Computed values

Formula, Symmetry, System, Theory, Remark, Theoretical energy gap [eV], experimental value
scandium bismuth selenide (ScBiSe3), P2_1/m, "(010) surface plane, film thickness 7.9 Å", PBEsol, -, 1.2, -
gallium bromide (GaBr2), -, "slab cut parallel to the (001) plane, approx. thickness 10 Å, Cl instead of the outermost Br", HSEsol, -, 4.1, -
bromargyrite (AgBr), -, -, HSE06@PBE, -, 1.9, "band gap 2.68 eV (4.2 K, analysis of the indirect optical absorption edge)"
GeP, R-3m, -, rVV10, -, 0.0, GeP (C2/m): band gap 0.9 eV
Nb-In compound Nb5In, P4/mmm, -, HSE06, -, 0.0, -
C1 Li1 N1 S1 (010), Pnma, film thickness 3.6 Å, N12-SX, -, 5.8, -
Ge4 S1 Se1 Te2, Cm, -, PBEsol, -, 0.2, -
magnesium hafnium titanium nitride (Mg3HfTi2N6), C2/m, "(010) surface plane, film thickness 9.2 Å", optB88-vdW, -, 1.1, -
Nb-Ir compound NbIr, Pmma, "(001) surface plane, film thickness 9.6 Å", HSE06, -, 0.0, "bulk NbIr (phase not stated): band gap 0 eV (a metal, no gap)"
Ba2 Bi1 Ca2 S1 Sb1 (100), I4mm, film thickness 5.2 Å, HSE06, -, 1.6, -
Pt-Pd-Ni compound Pt2PdNi3, P3m1, "(11-20) surface plane, film thickness 4.0 Å", HSE06, -, 0.0, -
Sr-Cu-In compound Sr3Cu2In4, C2/m, "(110) surface plane, film thickness 17.2 Å", HSE06, -, 0.0, -
Mn-Au-Ag compound MnAu2Ag, I-4m2, -, PBEsol, -, 0.0, -
O3 Si1 Sr1 (010), Pna2_1, film thickness 16.9 Å, HSE12s, -, 5.6, -
Pb2 S1 Sn1 Te2 (11-20), P3m1, film thickness 11.0 Å, HISS, -, 1.2, -
barium rhodium palladium antimonide (BaRhPdSb2), -, "slab cut parallel to the (100) plane, ≈9-Å-thick layer with the outermost Rh substituted by Ni, indices in the ordered crystal's lattice basis", HSE06, -, 0.0, -
As2 In3 P1, Pm, -, optPBE-vdW, -, 0.0, "As2 In3 P1 (alloy, F-43m): band gap 0.7 eV (0 K, transmission edge and photoluminescence)"
HfZr2S6, P-31m, "sheet, 2 layers", HSE06+D3, -, 2.0, -
Na2CN2, C2/m, -, HSE06, -, 4.4, -
Ba2ZnBi2, Cmc21, -, vdW-DF-cx, -, 0.0, -
hcp Au, P63/mmc, -, HSE03, -, 0.0, "Au (phase not stated): band gap 0 eV (a metal, no gap)"
zirconium titanium tin sulfide (ZrTiSnS6), R3, "ultrathin sheet, 1L nanosheet", HSE06+D3(BJ), -, 1.4, -
Zr-Ti-Re-Al compound Zr2TiRe8Al, P3m1, -, LDA, -, 0.0, -
β-TeO3, -, -, HSE06, -, 3.0, "band gap 3.25 eV (VF3-type rhombohedral (phase I, beta-TeO3), powder)"
nickel tin antimonide (Ni3Sn2Sb2), Cm, -, HSE06, -, 0.0, -
Pb4SnS5, I4/m, "(110) surface, 6.6 Å film", HSE06, -, 1.5, "bulk Pb0.8Sn0.2S (alloy, Pnma): band gap 1.22 eV (295 K, diffuse reflectance)"
S3 Se1 Sn2, C2/m, -, r2SCAN+D3(BJ), -, 1.3, -
Ge1 O8 Sr1 V2, C2/m, -, HSEsol, -, 4.6, -
magnesium ruthenium oxide (MgRuO4), -, "slab cut parallel to the (001) plane, ≈10-Å-thick layer with the outermost O substituted by Se, indices in the ordered crystal's lattice basis", HSE06, doubtful, 0.4, -
Y-Zn-Al compound Y2ZnAl, Fm-3m, "(110) surface plane, film thickness 5.0 Å", r²SCAN, -, 0.0, -
Sc-Rh-Pd compound Sc5RhPd4, P4/mmm, "(101) surface plane, film thickness 12.8 Å", r²SCAN, -, 0.0, -
Sb3 Sc1 Te1 Y3, Amm2, -, HSE06, -, 0.0, -